DFT results

YCoSi2 (space group Cmcm, orthorhombic) (lattice parameters set to LaCoSi2 values) was studied in HSE, where its DOS within ~0.2 eV of EF equals 0.352 states/eV per atom, its spin polarisation in the vicinity of the Fermi level equals -18.03 % and its maximum site-projected spin moment equals 1.379 μB. TaTi2MoP4 (space group Pmm2, orthorhombic) was studied in DFT-LDA, where its DOS within ~0.2 eV of EF equals 0.759 states/eV per atom, its spin polarisation in the vicinity of the Fermi level equals -3.21 % and its maximum site-projected spin moment equals 0.080 μB. Within HSE, HfZr2Cu (space group P4/mmm, tetragonal) (ε_biax = +1.6% in the (001) plane) is found to have a DOS within ~0.2 eV of EF of 0.677 states/eV per atom, an average electron speed at the Fermi level of 3.156 10⁵ m/s, an energy relative to the unstrained structure of 4.956 meV/atom and an avg. in-plane stress (+ = tension) of 2.157 GPa. Within r2SCAN+rVV10, TaCoSi (space group Cmcm, orthorhombic) is found to have a DOS within ~0.2 eV of EF of 0.535 states/eV per atom. HfNi2Si2 (space group I4/mmm, tetragonal) was studied in rev-vdW-DF2+SOC, where its DOS within ~0.2 eV of EF equals 0.522 states/eV per atom. Within PBEsol+SOC, YTiO (space group P4/nmm, tetragonal) (lattice parameters set to ScTiO values) is found to have a DOS within ~0.2 eV of EF of 0.854 states/eV per atom. Within OFR2, ZnAg3 (space group Pmmm, orthorhombic) is found to have a DOS within ~0.2 eV of EF of 0.271 states/eV per atom and an average electron speed at the Fermi level of 10.97 10⁵ m/s. Within HSE, Sr2TiNbO6 (space group I4/m) (+1% uniaxial strain along [110]) is found to have a DOS within ~0.2 eV of EF of 0.191 states/eV per atom. Ca3La2 (space group R-3m) (at 6 GPa) was studied in HSE, where its DOS within ~0.2 eV of EF equals 0.868 states/eV per atom. TiMoSSe3 (space group P3m1, trigonal) was studied in GFN1-xTB (tight binding) (remark: doubtful: it relaxed to a cell whose proportions differ from the given one's by over 8%), where its DOS within ~0.2 eV of EF equals 0.635 states/eV per atom. Within LAK, L10 CoPt (space group P4/mmm) (-1.2% uniaxial strain along [110]) is found to have a DOS within ~0.2 eV of EF of 0.766 states/eV per atom, an average electron speed at the Fermi level of 4.582 10⁵ m/s, a spin polarisation in the vicinity of the Fermi level of -64.08 %, a maximum site-projected spin moment of 2.293 μB, an energy relative to the unstrained structure of -1.105 meV/atom and a uniaxial stress σ (positive in tension) of 0.452 GPa. Experiment gives CoPt (P4/mmm) an ordered moment of 1.7 μB (for Co, on a powder). Ta2VPt (space group P4/mmm) was studied in r²SCAN, where its DOS within ~0.2 eV of EF equals 0.874 states/eV per atom, its average electron speed at the Fermi level equals 3.721 10⁵ m/s, its orientationally averaged unscreened plasma frequency equals 4.980 eV, its Drude plasma frequency for light polarized in the basal plane equals 5.185 eV, its Drude plasma frequency for light polarized along c equals 4.541 eV and its bulk resistivity × MFP, directional mean equals 8.949 10⁻¹⁶ Ω m². FeGa (space group Pm-3m) (on the lattice of FeAl) was studied in PBEsol+SOC, where its DOS within ~0.2 eV of EF equals 1.149 states/eV per atom, its maximum site-projected spin moment equals 0.711 μB and its largest orbital moment magnitude on any atom equals 0.038 μB. Within HSE, IrNi5 (space group Cmmm, orthorhombic) (ε_biax = -2.25% in the (010) plane, all other strains zero) (remark: doubtful: the cell isn't fully relaxed) is found to have a DOS within ~0.2 eV of EF of 0.264 states/eV per atom, a spin polarisation in the vicinity of the Fermi level of -14.00 %, a maximum site-projected spin moment of 1.040 μB, an energy relative to the unstrained structure of 15.01 meV/atom and an avg. in-plane stress (+ = tension) of -9.775 GPa. Pt3Ni2 (space group C2/m, monoclinic) (lattice parameters set to Rh3Ni2 values) was studied in GGA-PBEsol, where its DOS within ~0.2 eV of EF equals 1.646 states/eV per atom, its spin polarisation in the vicinity of the Fermi level equals -16.33 % and its maximum site-projected spin moment equals 0.410 μB. Within optB88-vdW, Mg2Pd3Sb (space group P-3m1, trigonal) is found to have a DOS within ~0.2 eV of EF of 0.370 states/eV per atom. TiCo4Al3 (space group I4/mmm, tetragonal) was studied in r²SCAN, where its DOS within ~0.2 eV of EF equals 0.482 states/eV per atom, its spin polarisation in the vicinity of the Fermi level equals 66.17 % and its maximum site-projected spin moment equals 0.536 μB. GeSi7C2 (space group R3m) (-3% biaxial strain in the (0001) plane, other dimensions held) was studied in OFR2, where its DOS within ~0.2 eV of EF equals 0.120 states/eV per atom, its energy relative to the unstrained structure equals 23.43 meV/atom and its avg. in-plane stress (+ = tension) equals -7.404 GPa. Within GGA-PBEsol, Ag2ZnGa (space group Cmmm, orthorhombic) is found to have a DOS within ~0.2 eV of EF of 0.269 states/eV per atom, an average electron speed at the Fermi level of 10.17 10⁵ m/s, a shear modulus (VRH average) of 17.45 GPa, a Hill-averaged Young's modulus of 49.48 GPa, a ν_VRH of 0.418 and a polycrystalline P-wave velocity of 3.660 km s⁻¹. ZrVAg (space group P4/nmm, tetragonal) (P = 2.5 GPa) was studied in r²SCAN, where its DOS within ~0.2 eV of EF equals 0.795 states/eV per atom. Within DFT-LDA, Ti4ZnCoN2 (space group Amm2, orthorhombic) (ε_biax = -2.4% in the (010) plane) is found to have a DOS within ~0.2 eV of EF of 0.580 states/eV per atom. Within SG4, CaPdAl6 (space group P4/mmm, tetragonal) (ε_biax = -1.6% in the (001) plane) is found to have a DOS within ~0.2 eV of EF of 0.303 states/eV per atom and an avg. in-plane stress (+ = tension) of -1.615 GPa. Within HSE, HfZrCN (space group Pmn2_1, orthorhombic) (lattice parameters set to HfMoCN values) is found to have a DOS within ~0.2 eV of EF of 0.174 states/eV per atom. Ti4ZnInO2 (space group P-6m2, hexagonal) was studied in HSE, where its DOS within ~0.2 eV of EF equals 0.448 states/eV per atom, its shear modulus (VRH average) equals 83.39 GPa, its Hill-averaged Young's modulus equals 211.9 GPa, its elastic stiffness coefficient c11 equals 259.1 GPa, its elastic stiffness coefficient c12 equals 93.78 GPa and its elastic stiffness coefficient c13 equals 104.2 GPa. ZrTiSi (space group I4/mmm, tetragonal) (ε_biax = +2.4% in the (001) plane, all other strains zero) was studied in v2-sregTM, where its DOS within ~0.2 eV of EF equals 1.071 states/eV per atom. Within r²SCAN, 3R-NbSe2 (space group R3m) (-1% uniaxial strain along [11-20]) is found to have a DOS within ~0.2 eV of EF of 0.904 states/eV per atom and an average electron speed at the Fermi level of 2.381 10⁵ m/s. Within HLE17, MnFe2Al3 (space group P4/mmm, tetragonal) (P = 8 GPa) is found to have a DOS within ~0.2 eV of EF of 0.919 states/eV per atom, a spin polarisation in the vicinity of the Fermi level of -60.35 % and a maximum site-projected spin moment of 3.213 μB. Within DFT-LDA, SrTi2N3 (space group Immm, orthorhombic) is found to have a DOS within ~0.2 eV of EF of 0.355 states/eV per atom. Within optB88-vdW, CuAu2AsS4 (space group I-42m) is found to have a DOS within ~0.2 eV of EF of 0.221 states/eV per atom. Within LDA (VWN), Co3Rh (space group Pm-3m, cubic) is found to have a DOS within ~0.2 eV of EF of 1.471 states/eV per atom, an average electron speed at the Fermi level of 2.917 10⁵ m/s, a spin polarisation in the vicinity of the Fermi level of -40.05 % and a maximum site-projected spin moment of 1.685 μB. Within WC, IrPt3 (space group Pmmm, orthorhombic) is found to have a DOS within ~0.2 eV of EF of 1.591 states/eV per atom and an average electron speed at the Fermi level of 3.137 10⁵ m/s. Ta3W2N5 (space group P-6m2) (on the lattice of Ta3Nb2N5) was studied in OFR2, where its DOS within ~0.2 eV of EF equals 0.366 states/eV per atom.